First-principles data

Within DFT (PBEsol), GeTiO3 (space group Pm-3m) is found to have a computed lowest direct bandgap of 2.073 eV. monoclinic Al2Sc5N7 (space group C2/m) was studied in DFT (PBE) (remark: doubtful: the gap is so narrow that the bands may be inverted), where its electron effective mass m* equals 0.29 m₀. As measured, TaYO4 (M' monoclinic, P2/c) has a formation enthalpy of -3.571 eV/atom (powder, 298 K, oxide melt solution calorimetry with literature oxide enthalpies). Within MACE-MPA-0+D3(BJ) (machine-learned potential), tetragonal TaYO4 (space group P-4m2) is found to have an E_form of -3.3 eV atom⁻¹. rhombohedral TiCs4GeCl12 (space group R-3m) (at a pressure of 8 GPa) was studied in SevenNet-0 (machine-learned potential), where its average volume per atom equals 24 A^3/atom. orthorhombic ZrNbNi4Si4 (space group Cmmm) was studied in DFT (PBEsol), where its DOS near EF (about ±0.2 eV) equals 0.601 states/eV per atom. orthorhombic NbFePb2O6 (space group Pmm2) (spins antiparallel between neighbouring (010) planes) was studied in DFT (PBEsol), where its magnetization M equals 0.0 Bohr magnetons per atom. In the lab, MnSi (P213) shows a highest zone-centre phonon of 452 cm⁻¹ (single crystal, 17 K, Raman scattering). Within DFT (PBE), B20 MnSi (remark: without LO-TO splitting) is found to have an ω_max(Γ) of 463 1/cm. Experiment gives Sb2S3 (Pnma) a volume of 24.22 Å³/atom (128 K, diffraction). rhombohedral Sb2S3 (space group R-3m) was studied in PET-OMat-S+D3(BJ) (machine-learned potential), where its average volume per atom equals 24 A^3/atom. Ca2AlTaO6 (space group P4/mmm) was studied in DFT (PBE), where its E_form equals -3.0 eV atom⁻¹. trigonal AlGa3As4 (space group P3m1) (+1.2% axial strain in the [0001] direction) was studied in r2SCAN meta-GGA, where its strain energy equals 1.510 meV atom⁻¹ and its stress along the uniaxial loading direction (positive for tension) equals 1.810 GPa. Within PBE+U, trigonal V3K3O8 (space group P-3m1) is found to have a lattice constant a of 5.756 Å and a lattice parameter c of 7.557 Å. rhombohedral MoWB4 (space group R-3m) (+1.5% (10-10) biaxial strain) was studied in PET-OMAD-S (machine-learned potential), where its strain energy equals 8.089 meV atom⁻¹ and its mean biaxial stress (tension positive) equals 9.435 GPa. Ru2CTe (space group Pmn21) (-0.8% biaxial strain in the (001) plane) was studied in DFT (PBE), where its lattice constant a equals 3.020 Å, its unit cell dimension b equals 7.416 Å, its lattice parameter c equals 5.558 Å, its theoretical density equals 9.119 g cm⁻³, its average nearest-neighbor distance ⟨dNN⟩ equals 2.154 Å and its minimum distance from Te to its nearest neighbors equals 2.637 Å. tetragonal Ga2Co2Ce (space group I4/mmm) was studied in DFT-LDA, where its computed band gap equals 0.0 eV. rhombohedral Nb3N2 (space group R-3m) was studied in SevenNet-l3i5 (machine-learned potential), where its average volume per atom equals 13 A^3/atom. tetragonal Al2CuRh (space group P4mm) was studied in DFT (PBEsol), where its DOS near EF (about ±0.2 eV) equals 0.425 states/eV per atom and its mean carrier speed at the Fermi energy equals 4.845 10⁵ m/s. Within DFT (PBEsol), orthorhombic Ti2PbBaO6 (space group Amm2) (+1.5% (001) biaxial strain) is found to have a computed lowest direct bandgap of 2.449 eV. Within PBE+U, rhombohedral BiFe2AsO6 (space group R3) (spins antiparallel between neighbouring (10-11) planes) (remark: doubtful: it includes the strain energy of another functional's geometry) is found to have an energy relative to the ferromagnetically initialized state of -780.3 meV per Fe atom. Within DFT (PBE), tetragonal Al3Sb (space group I4/mmm) is found to have a total DOS at the Fermi energy of 0.486 states/eV per atom and a mean carrier speed at the Fermi energy of 11.71 10⁵ m/s. As measured, MgSiN2 (Pna21) has a shear modulus of 113 GPa (powder) and a Young's modulus of 281 GPa (ceramic). rhombohedral MgSiN2 (space group R3m) was studied in DFT-LDA, where its modulus of rigidity (Hill average) equals 86.44 GPa, its Hill Young's modulus EH equals 221.4 GPa, its elastic stiffness constant C11 equals 329.1 GPa, its elastic stiffness constant C12 equals 111.4 GPa and its elastic stiffness constant C13 equals 65.85 GPa. Within DFT (PBE), hcp Ir (space group P63/mmc) (-1% biaxial strain in the (0001) plane) (remark: without LO-TO splitting) is found to have an ω_max(Γ) of 191 1/cm. Within DFT-LDA, TiNbCo4 (space group R-3m) (remark: doubtful: it includes the strain energy of another functional's geometry) is found to have an E_form of -0.3 eV atom⁻¹. trigonal AlGaP2 (space group P3m1) (+1.6% [0001] uniaxial strain, lateral dimensions fixed) was studied in r2SCAN meta-GGA (remark: without LO-TO splitting), where its ω_max(Γ) equals 434 1/cm. tetragonal TaLaO4 (space group P-4m2) was studied in DFT (PBE) (remark: doubtful: it includes the strain energy of another functional's geometry), where its E_form equals -2.9 eV atom⁻¹. trigonal Mo2SSe3 (space group P3m1) was studied in DFT-LDA, where its hole effective mass (harmonic mean over directions) equals 1.084 m₀. In2Ga3AlN6 (space group P3m1) was studied in DFT (PBEsol), where its electron effective mass m* equals 0.12 m₀. orthorhombic HgCd3S2Se2 (space group Pmm2) (+0.75% (100) biaxial strain) was studied in MACE-MPA-0 (machine-learned potential), where its average volume per atom equals 29 A^3/atom. monoclinic Li6SiWO8 (space group Pm) was studied in DFT (PBE), where its theoretical density equals 3.635 g cm⁻³, its average nearest-neighbor distance ⟨dNN⟩ equals 1.797 Å, its lattice constant a equals 5.013 Å, its unit cell dimension b equals 6.357 Å, its lattice parameter c equals 5.470 Å and its cell angle beta (conventional cell) equals 90.06 °. orthorhombic PtSi (space group Pnma) (-1.5% (001) biaxial strain) was studied in DFT (PBE), where its DOS near EF (about ±0.2 eV) equals 0.241 states/eV per atom. Within GFN1-xTB (tight binding), cubic Ga4ZnCdO8 (space group F-43m) is found to have an incompressibility of 87 GPa. Within DFT (PBE), orthorhombic TiZrHf2N4 (space group Cmmm) (shear strain of +1.8% between the [001] and [010] directions) is found to have a DOS near EF (about ±0.2 eV) of 0.370 states/eV per atom, a strain energy of 1.505 meV atom⁻¹ and a shear stress component of 2.359 GPa. Within DFT (PBEsol), CoAl (space group P-6m2) is found to have an average volume per atom of 12 A^3/atom.